Simulation summary

When trigonal ZrSn₂S₃Se₃ [P3m1] (under biaxial strain of +1% in the (0001) plane) is calculated with r2SCAN+D3(BJ)-ATM, the energy relative to the unstrained cell is 2.250 meV/atom and the mean in-plane stress, positive in tension is 1.429 GPa.

We ran PET-OMat-S (machine-learned potential) on cubic Pb₂FeNbO₆ [Fm-3m] (remark: not the ground state) and found that its volume is 12.7 Å³/atom.

When orthorhombic CoAu₂CuSn₂ [Immm] (uniaxial strain ε = +1.5% along [100]) is calculated with HSE06 (remark: not the ground state; doubtful), the energy relative to the unstrained cell is 1.154 meV/atom and the uniaxial stress, positive in tension is 1.044 GPa.

We ran GW (G0W0@HSE06) on In4Ga2P3As3 [P3m1] and found that its computed band gap is 0.99 eV.

When trigonal SrMgAu₂Si₂ [P-3m1] is calculated with HSEsol, the elastic constant C33 is 93.02 GPa, the elastic constant C44 is 35.19 GPa, the Poisson's ratio (Hill average) is 0.273, the longitudinal speed of sound in a polycrystal is 4.264 km/s, the transverse speed of sound in a polycrystal is 2.383 km/s and the elastic Debye temperature is 292.2 K.

When monoclinic AuPS₂ [Pm] ((100) plane strained biaxially by +2%, remaining dimensions unchanged) is calculated with rVV10 (remark: without LO-TO splitting), the highest zone-center phonon frequency is 544 cm-1.

We ran HSE06 on orthorhombic ordered SnPbS₁.₅Se₀.₅ [Pmmm] (remark: doubtful: it includes the strain energy of another functional's geometry) and found that its energy of mixing from Pb4S3Se and Sn4S3Se in the Pmmm structure is 3.665 meV/atom.

When cubic LuRu [Pm-3m] is calculated with PBEsol, the volume is 17.8 Å³/atom. Experiment gives LuRu (Pm-3m) a volume of 18.45 Å³/atom (diffraction).